We ran r2SCAN on Ag2MgS4Ti in I-4 (remark: without LO-TO splitting) and found that its maximum zone-center phonon frequency (no LO-TO splitting) is 407 cm^-1. We ran r2SCAN on CdMgTe4Zn2 in I-42m (remark: without LO-TO splitting) and found that its maximum zone-center phonon frequency (no LO-TO splitting) is 267 cm^-1. When PSeTa in Immm is calculated with PBEsol (remark: without LO-TO splitting), the maximum zone-center phonon frequency (no LO-TO splitting) is 370 cm^-1. We ran GFN1-xTB (tight binding) on AsIn2P in R3m (+3% (0001) biaxial strain, out-of-plane dimension fixed) (remark: without LO-TO splitting) and found that its maximum zone-center phonon frequency (no LO-TO splitting) is 316 cm^-1. We ran LDA on rock-salt GaTe (uniaxial strain ε = -3% along [111]) (remark: without LO-TO splitting) and found that its maximum zone-center phonon frequency (no LO-TO splitting) is 103 cm^-1. When unstrained GaTe (monoclinic, C2/m) is measured, the highest zone-centre phonon is 283.8 cm⁻¹ (angle-resolved polarized Raman). When AlGa5In2P8 in P3m1 is calculated with GFN1-xTB (tight binding) (remark: without LO-TO splitting), the maximum zone-center phonon frequency (no LO-TO splitting) is 391 cm^-1. We ran PET-OMat-S (machine-learned potential) on Pb5S4Te in R-3m (remark: without LO-TO splitting) and found that its maximum zone-center phonon frequency (no LO-TO splitting) is 220 cm^-1. We ran PBEsol on F2K3N4Rb in Cm (remark: without LO-TO splitting) and found that its maximum zone-center phonon frequency (no LO-TO splitting) is 1904 cm^-1. When GeSi5 in P3m1 is calculated with PBEsol (remark: without LO-TO splitting), the maximum zone-center phonon frequency (no LO-TO splitting) is 498 cm^-1. When LiSePS in Pm is calculated with vdW-DF2 (remark: without LO-TO splitting), the maximum zone-center phonon frequency (no LO-TO splitting) is 478 cm^-1. When Ir2PtRh in I-4m2 is calculated with PBEsol (remark: without LO-TO splitting), the maximum zone-center phonon frequency (no LO-TO splitting) is 219 cm^-1. We ran PBEsol on Hg2SeTe in Pmm2 (remark: without LO-TO splitting) and found that its maximum zone-center phonon frequency (no LO-TO splitting) is 157 cm^-1. When Si6Ta2Zr in C222 is calculated with PET-OMat-S (machine-learned potential) (remark: without LO-TO splitting), the maximum zone-center phonon frequency (no LO-TO splitting) is 383 cm^-1. We ran r2SCAN on LiNOSi in Pmmn (remark: without LO-TO splitting) and found that its maximum zone-center phonon frequency (no LO-TO splitting) is 861 cm^-1. When Hf3GeO8 in Pmmm is calculated with rev-vdW-DF2 (remark: without LO-TO splitting), the maximum zone-center phonon frequency (no LO-TO splitting) is 847 cm^-1. We ran MACE-MPA-0 (machine-learned potential) on Ag3Sb in Pmmn (remark: without LO-TO splitting) and found that its maximum zone-center phonon frequency (no LO-TO splitting) is 122 cm^-1.